Computed values

compound; space group; system; functional; remark; result; experiment
Sc2In3GaN6; Cm, no. 8; ε_biax = +2.4% in the (001) plane; PET-MAD-S 1.6 (machine-learned potential); -; volume 12 Å³/atom; -
VW7N8; P3m1, no. 156; -; PBEsol; -; "lattice constant a 5.653 Å; lattice constant c 5.682 Å; density 15.31 g/cm³; mean distance to the nearest neighbour 2.133 Å; shortest distance from W to its first shell of neighbours 2.133 Å; longest distance from W to its first shell of neighbours 2.202 Å"; -
Ti3Cu2Al; Pmmn, no. 59; uniaxial strain ε = +1.6% along [010]; EAM (force field); doubtful: it relaxed to a cell whose proportions differ from the given one's by over 8%; "energy relative to the unstrained cell 0.363 meV/atom; uniaxial stress, positive in tension 0.433 GPa"; -
TiSiO4; C2; +2% biaxial strain in the (001) plane, other dimensions held; PBE; doubtful; mean electron effective mass 7.57 m_e; -
MnPtNi2; Cmmm, no. 65; -; PBEsol; not the ground state; net magnetic moment 1.3 μB/atom; -
Cr4V2O13; Fmmm, no. 69; -; r²SCAN; -; net magnetic moment 0.4 μB/atom; -
BaN2; C2/c, no. 15; -; r²SCAN; -; volume 18 Å³/atom; volume 18.39 Å³/atom (295 K, diffraction)
NaCu3O2; R-3m, no. 166; -; PBEsol; -; bulk modulus 75 GPa; -